Calculated properties

Crystal & Symmetry & System & Functional & Remark & Calculated band gap [eV] & observed \\
\hline
ScInN2 & R-3m & - & WC & - & 1.9 & - \\
K3LiF4 & Pm-3m & - & HSE06@PBE & - & 7.9 & - \\
Na5Mg & P-62m & - & GGA-PBEsol & - & 0.0 & - \\
rock-salt sodium fluoride & Fm$\bar{3}$m & - & B3LYP & - & 8.7 & band gap = 11.9 eV \\
beta-lithium aluminide & Fd$\bar{3}$m & - & r²SCAN & - & 0.0 & band gap = 0 eV (NaTl type, metallic, no gap) \\
CdCl2 & R-3m & at 1.5 GPa & PBE+D3(BJ) & - & 3.4 & CdCl2 (R-3m) at ambient pressure: band gap = 6.4 eV (single crystal, near-normal-incidence reflectance) \\
rock-salt zinc telluride & Fm$\bar{3}$m & - & HSEsol & - & 0.0 & ZnTe (F-43m): band gap = 2.39 eV (2 K) \\
B2NP & P-4m2 & -1.5% biaxial strain in the (001) plane, other dimensions held & PBE0@PBE & - & 2.7 & - \\
galena (lead sulfide) & Fm$\bar{3}$m & - & GW (G₀W₀@LDA) & - & 0.6 & band gap = 0.42 eV (300 K) \\
Ca$_{2}$ZnN$_{2}$ & I4/mmm & pressurized to 16 GPa & HSEsol & - & 1.2 & Ca2ZnN2 (I4/mmm): optical gap = 1.6 eV (roughly, an indirect gap, at 300 K, by diffuse reflectance, on a polycrystal) \\
aluminum antimonide (AlSb) & - & uniaxially strained by -3% along [110] & HSEsol & - & 1.5 & unstrained AlSb (zincblende, F-43m): band gap = 1.6 eV (0 K) \\
rock-salt SrSe & Fm-3m & +1.5% biaxial strain in the (001) plane & HSE06@PBE & - & 3.1 & unstrained SrSe (NaCl type, Fm-3m): optical gap = 3.73 eV (300 K, absorption edge) \\
VFeSb & F-43m & at 4 GPa & HSE & - & 1.4 & - \\
rock-salt cesium fluoride & - & - & PBE0@PBE & - & 8.3 & band gap = 9.9 eV \\
MgMoN$_{2}$ & P6$_{3}$/mmc & +1% biaxial strain parallel to (0001) & LDA & - & 0.5 & - \\
gallium arsenide (GaAs) & - & pressurized to 6 GPa & GW (G₀W₀@PBEsol) & - & 1.6 & GaAs (F-43m) at ambient pressure: band gap = 1.43 eV (bulk) \\
c-boron nitride & - & -2% biaxial strain parallel to (001) & GGA-PBEsol & - & 4.1 & unstrained BN (cubic, F-43m): band gap = 6.4 eV \\
tantalum monoxide (TaO) & Pm$\bar{3}$m & - & SCAN & - & 0.0 & - \\
Ca3SbCl3 & Pm-3m & - & SCAN & - & 2.2 & - \\
ordered Ge$_{0.5}$Si$_{0.5}$C & P$\bar{6}$m2 & shear strain of +1.5% between the [11$\bar{2}$0] and [0001] directions & HSE06@PBE & - & 2.1 & - \\
3C-SiC & F-43m & +4.5% uniaxial strain along [111] & GGA-PBEsol & - & 1.1 & unstrained SiC (3C, F-43m): band gap = 2.4 eV (300 K) \\
TlYTe$_{2}$ & R$\bar{3}$m & - & LDA & doubtful: the gap is so narrow that the bands may be crossed or inverted & 0.1 & - \\
BV2 & P-3m1 & - & GGA-PBE & - & 0.0 & - \\
ordered In$_{0.5}$Al$_{0.5}$N & R$\bar{3}$m & same cell size and shape as ScAlN$_{2}$ & GLLB-SC & - & 3.9 & In0.5Al0.5N (alloy, wurtzite, P63mc): optical gap = 2.56 eV (film, sputtered on sapphire, degenerate n-type 10^20-10^21 cm-3, Burstein-Moss shifted) \\